When ordered Zr3Mo0.5W0.5N6 [Cm, monoclinic] is calculated with DFT (r2SCAN), the minimum first-shell coordination distance d_min of Mo is 1.829 Å and the longest center-to-vertex distance in the Mo coordination polyhedron is 1.884 Å.
We ran hybrid DFT (HSE06) on BaCuSO [Pmmm, orthorhombic] and found that its wavenumber of the lowest-lying optical phonon at the Brillouin zone centre (negative if imaginary) is -176.2 cm^-1.
We ran HSE06+D3(BJ) on bromine (Br) [C2/m, monoclinic] and found that its V/N is 34 Å³ per atom. As measured, Br (Cmce) has a volume of 33.99 Å³/atom (250 K, diffraction).
When Nb6NiBi2 [P-62m, hexagonal] is calculated with HISS, the V/N is 19 Å³ per atom.
When RbFeAlF6 [Imma, orthorhombic] is calculated with PBE+U, the cell parameter a is 7.229 Å, the unit cell dimension b is 7.256 Å and the c is 10.26 Å.
We ran EAM (force field) on FeCoNi4 [C2/m] and found that its wavenumber of the lowest-lying optical phonon at the Brillouin zone centre (negative if imaginary) is 158.6 cm^-1.
We ran hybrid DFT (HSE06) on Gd3NbO7 [C2221] (+1.5% shear strain between [010] and [100]) and found that its calculated band-gap energy is 4.2 eV.
When strontium hafnium sulfide (SrHfS3) [R-3, rhombohedral] is calculated with TASK, the strong optical absorption onset E_onset at 10 μm⁻¹ is 3.709 eV, the R(589 nm) is 16.14 %, the RI at 589 nm is 2.343, the k (589 nm) is 0.000, the RI at 193 nm is 2.412 and the k (193 nm) is 0.989.
When Mg5SSe4 [Immm] is calculated with DFT (PBEsol), the wavenumber of the lowest-lying optical phonon at the Brillouin zone centre (negative if imaginary) is 88.55 cm^-1.
We ran DFT (PBEsol) on Be2Cd3SSe4 [I-4m2, tetragonal] (+1.5% biaxial strain in the (001) plane) and found that its conduction-band effective mass is 0.12 m₀.
We ran PET-OMAD-S (machine-learned potential) on Cu2PbAs2 [I-42d] and found that its wavenumber of the lowest-lying optical phonon at the Brillouin zone centre (negative if imaginary) is -78.64 cm^-1.
When ordered Ac2Si0.5Ge0.5I2 [P2/m, monoclinic] is calculated with rev-vdW-DF2 (remark: doubtful), the reciprocal of the direction-averaged inverse hole effective mass is 0.408 m₀.